First-principles data

With PET-OMAD-S (machine-learned potential), we obtain for ordered GaP<sub>0.5</sub>Sb<sub>0.5</sub> (space group P-4m2) a bulk modulus K of 61 GPa.
Experimentally, Nb3Sb (Pm-3n) has a = 5.264 Å (β-W) and a density of 9.126 g/cm³ (β-W). With GGA-PBEsol, we obtain for Nb3Sb (space group Pm-3n) a lattice parameter a of 5.236 angstrom, a mass density of 9.267 g/cc and a ⟨d<sub>NN</sub>⟩ of 2.695 angstrom.
Measurements on PbS (Fm-3m) find a formation enthalpy of -100.4 kJ/mol (298 K). With GGA-PBEsol, we obtain for PbS (space group P6<sub>3</sub>/mmc) an enthalpy of formation of -0.50 eV/atom.
In experiments on La2O2S (P-3m1), the volume is 19.70 Å³/atom (diffraction). With MACE-MPA-0 (machine-learned potential), we obtain for hexagonal La2O2S (space group P-3m1) an atomic volume of 19.9 Å³ per atom.